When NaCl-type TlBr is calculated with PBE (remark: without LO-TO splitting), the highest optical phonon frequency at Γ is 46 1/cm. Experiment gives TlBr (Pm-3m) a zone-centre TO phonon of 43 cm⁻¹ (infrared reflectivity oscillator fit).
When Sr2OI2 (Cmmm) is calculated with SevenNet-0 (machine-learned potential) (remark: without LO-TO splitting), the highest optical phonon frequency at Γ is 332 1/cm.
When InGa2N2Sb (P3m1) is calculated with PBE+D3 (remark: without LO-TO splitting), the highest optical phonon frequency at Γ is 616 1/cm.
We ran PBEsol on Hf2CN (P4/mmm) (-1.6% biaxial strain parallel to (001)) (remark: without LO-TO splitting) and found that its highest optical phonon frequency at Γ is 594 1/cm.
We ran GFN1-xTB (tight binding) on ordered W0.25Mo0.75S2 (Cm) (remark: doubtful: it relaxed to a cell whose proportions differ from the given one's by over 8%; without LO-TO splitting) and found that its highest optical phonon frequency at Γ is 427 1/cm.
We ran EAM (force field) on L12 Au3Ni (under an applied pressure of 4 GPa) (remark: without LO-TO splitting) and found that its highest optical phonon frequency at Γ is 165 1/cm.
We ran SevenNet-l3i5 (machine-learned potential) on Sr2TiGeO6 (Fm-3m) (remark: without LO-TO splitting) and found that its highest optical phonon frequency at Γ is 777 1/cm.
We ran SCAN on BeS (F-43m) (at the lattice parameters of BeSe) (remark: without LO-TO splitting) and found that its highest optical phonon frequency at Γ is 443 1/cm.
When 4H-SiC (uniaxial strain ∥ [0001]: -2.4%) is calculated with PET-OMat-S (machine-learned potential) (remark: without LO-TO splitting), the highest optical phonon frequency at Γ is 939 1/cm. When unstrained SiC (3-layer polytype, F-43m) is measured, the highest zone-centre phonon is 795 cm⁻¹ (Raman).
We ran PBEsol on KNbO3 (Amm2) (+2.25% shear strain between [100] and [010]) (remark: without LO-TO splitting) and found that its highest optical phonon frequency at Γ is 576 1/cm. As measured, unstrained KNbO3 (orthorhombic perovskite, Amm2) has a highest zone-centre phonon of 600 cm⁻¹ (ceramic, 300 K, Raman).
When HfZrO4 (P-4m2) (-0.8% biaxial strain in the (001) plane) is calculated with PBEsol (remark: without LO-TO splitting), the highest optical phonon frequency at Γ is 673 1/cm.
We ran PBE on ordered InAs0.75P0.25 (P-43m) (remark: doubtful; without LO-TO splitting) and found that its highest optical phonon frequency at Γ is 277 1/cm.
When ScInSi2O7 (C2) is calculated with PBE (remark: without LO-TO splitting), the highest optical phonon frequency at Γ is 1107 1/cm.
When In3AlSbN3 (Pmm2) is calculated with PET-MAD-S 1.6 (machine-learned potential) (remark: without LO-TO splitting), the highest optical phonon frequency at Γ is 583 1/cm.
When antiperovskite La3InN (Pm-3m) (-1% biaxial strain parallel to (001)) is calculated with r2SCAN (remark: without LO-TO splitting), the highest optical phonon frequency at Γ is 311 1/cm.
We ran PBE+D3(BJ) on GaAlAs2 (P3m1) (remark: without LO-TO splitting) and found that its highest optical phonon frequency at Γ is 359 1/cm.
We ran MACE-MPA-0 (machine-learned potential) on BaCo2SbAsO8 (R3) (remark: without LO-TO splitting) and found that its highest optical phonon frequency at Γ is 831 1/cm.
We ran r2SCAN on SrBiSbO6 (P312) (at 20 GPa) (remark: without LO-TO splitting) and found that its highest optical phonon frequency at Γ is 729 1/cm.
We ran LDA on CdHgS2 (P3m1) (+0.8% biaxial strain in the (10-10) plane) (remark: without LO-TO splitting) and found that its highest optical phonon frequency at Γ is 307 1/cm.
We ran PBE on CuAl2 (Fm-3m) (on the lattice of PtAl2) (remark: without LO-TO splitting) and found that its highest optical phonon frequency at Γ is 230 1/cm.
We ran PET-MAD-S 1.6 (machine-learned potential) on Sn3N4 (P31c) (remark: without LO-TO splitting) and found that its highest optical phonon frequency at Γ is 751 1/cm.
When zinc-blende InSb is calculated with PET-OMat-S (machine-learned potential) (remark: without LO-TO splitting), the highest optical phonon frequency at Γ is 161 1/cm. In the lab, it shows a highest zone-centre phonon of 179.6 cm⁻¹ (zincblende, 300 K, polarized micro-Raman).
We ran MACE-MPA-0 (machine-learned potential) on HfNbNi6 (P-6m2) (remark: without LO-TO splitting) and found that its highest optical phonon frequency at Γ is 231 1/cm.
When cubic KTaO3 (-2% biaxial strain parallel to (001)) is calculated with r2SCAN (remark: without LO-TO splitting), the highest optical phonon frequency at Γ is 602 1/cm. As measured, unstrained KTaO3 (cubic perovskite, Pm-3m) has a highest zone-centre phonon of 838 cm⁻¹ (232 K, infrared reflectance).
When PbZn2N2 (P-3m1) is calculated with PET-OMAD-S (machine-learned potential) (remark: without LO-TO splitting), the highest optical phonon frequency at Γ is 393 1/cm.
We ran MACE-MPA-0 (machine-learned potential) on RuRhAl2 (P4/mmm) (uniaxial strain ∥ [110]: +2%) (remark: without LO-TO splitting) and found that its highest optical phonon frequency at Γ is 353 1/cm.
We ran PBE on calcite-type NaNO3 (-2% biaxial strain parallel to (0001)) (remark: without LO-TO splitting) and found that its highest optical phonon frequency at Γ is 1371 1/cm. Experiment gives NaNO3 (R-3c) a highest zone-centre phonon of 1384 cm⁻¹ (powder, film, micro-Raman).
We ran SevenNet-0 (machine-learned potential) on Rb4AsF (R-3m) (remark: without LO-TO splitting) and found that its highest optical phonon frequency at Γ is 286 1/cm.
We ran PBE on LiCl (P63mc) (remark: without LO-TO splitting) and found that its highest optical phonon frequency at Γ is 357 1/cm. Experiment gives LiCl (Fm-3m) a highest zone-centre phonon of 201 cm⁻¹ (film, far-infrared transmission).
When Hg2SSe (P3m1) is calculated with PBEsol (remark: without LO-TO splitting), the highest optical phonon frequency at Γ is 243 1/cm.
When SrAlSn (P6_3/mmc) (at the lattice parameters of SrGaSn) is calculated with MACE-MPA-0 (machine-learned potential) (remark: without LO-TO splitting), the highest optical phonon frequency at Γ is 278 1/cm.
When GaAl2PAs2 (Imm2) is calculated with PBE (remark: without LO-TO splitting), the highest optical phonon frequency at Γ is 414 1/cm.